Calculated properties

LuCu5 [I-4m2], neutral Cu vacancy (16-fold site), under -2% of biaxial strain in the (001) plane, 24-atom cell, Cu-rich by PBEsol -> defect formation enthalpy ΔH_f 1.39 eV
NbP [I41md], (110) surface, 8.2 Å film by LAK -> valence band maximum below the vacuum level 3.94 eV
ordered Sn0.5Ge0.5Sb (11-20) [#160], d_slab = 4.8 Å by PBEsol -> E_vac − E_F 4.15 eV
Ga3AsN2 [Cmc21], neutral Ga interstitial, 36-atom cell, from the pure elements by LDA (remark: doubtful: it includes the strain energy of another functional's geometry) -> defect formation enthalpy ΔH_f 5.10 eV
Ag3Mg [#139], neutral silver vacancy (site 2 of 2), 32-atom simulation cell by PBE+D3(BJ) -> DOS within ~0.4 eV of E_F 0.280 states/eV per atom
ZnCdSSe [#156], tellurium-for-sulfur substitution, 1 of 9 replaced by BLYP+D3 (remark: doubtful: it includes the strain energy of another functional's geometry) -> energy of substitution 0.87 eV
Sc3InAlN5 [Cm], (010) surface, 6.7 Å film by r2SCAN (remark: doubtful: it includes the strain energy of another functional's geometry) -> γ_surf 1.14 J/m^2
SnCSi6 (11-20) [#160], d_slab = 11.3 Å by PBEsol (remark: doubtful: it includes the strain energy of another functional's geometry) -> γ_surf 0.90 J/m^2
InN [F-43m] by PET-OMat-S (machine-learned potential) -> bulk modulus B 120 GPa; vs experiment: InN (P63mc): bulk modulus = 126 GPa (powder)
MgTe [#36], neutral tellurium interstitial, +1.5% biaxial strain in the (10-10) plane, 32-atom supercell by HSE06@PBE -> calculated maximum gap around the Fermi energy 2.527 eV, calculated energy gap between occupied and unoccupied states 2.527 eV; vs experiment: undoped MgTe (phase not stated): band gap = 3.5 eV (approximate value)
TaVRu2 [P4/mmm], (110) surface, 8.3 Å film by PET-OMat-S (machine-learned potential) -> γ_surf 2.59 J/m^2
C14 Al2Zr [#194], neutral carbon interstitial, in the aluminum-rich limit, using a cell of 36 atoms by PET-MAD-S 1.6 (machine-learned potential) -> defect formation enthalpy ΔH_f 1.79 eV
ordered CaCl1.5Br0.5 (11-20) [#187], d_slab = 11.8 Å by PET-OMAD-S (machine-learned potential) -> γ_surf 0.12 J/m^2
rutile NiF2, lithium-for-nickel substitution, 1 of 8 replaced by PBEsol (remark: not the ground state; doubtful) -> energy of substitution -2.97 eV
TiPbO3 [#6], bismuth-for-lead substitution, 1 of 6 replaced by LDA (remark: doubtful: it includes the strain energy of another functional's geometry) -> energy of substitution 1.38 eV
PbSn4Se5 [I4/mmm] by PET-OMAD-S (machine-learned potential) -> modulus of rigidity (Hill average) 21.96 GPa, Young's modulus (Voigt–Reuss–Hill average) 57.47 GPa, C11 79.81 GPa, C12 60.08 GPa, C13 10.19 GPa, C33 129.5 GPa
CaTiSiO5 [C2/c], neutral Ti-on-Si antisite, 32-atom cell by HSE06 -> calculated maximum gap around the Fermi energy 4.743 eV, calculated energy gap between occupied and unoccupied states 4.743 eV
W2Se3Te [C2/m], sheet, 1 layer by PBE (remark: doubtful) -> valence band maximum below the vacuum level 4.73 eV
Co2SrP2 (101) [#139], d_slab = 10.6 Å by r2SCAN -> E_vac − E_F 4.43 eV
Pd2Ir2GeSi (11-20) [#156], d_slab = 6.2 Å by PET-OMAD-S (machine-learned potential) -> γ_surf 1.74 J/m^2
Ga2In3PAs4 (11-20) [#160], d_slab = 4.2 Å by PBE -> calculated smallest valence-to-conduction band gap at the same k-point 1.732 eV
ordered InTe0.5Se0.5 [#156], nanosheet, 3 layers thick by PBEsol+D3 (remark: doubtful) -> valence band maximum below the vacuum level 5.39 eV
FeSi-type OsSi (001), d_slab = 11.9 Å by PBEsol -> E_vac − E_F 4.95 eV
IrRh2Al3 [C2/m], (001) surface, 19.0 Å film by PBEsol -> γ_surf 2.01 J/m^2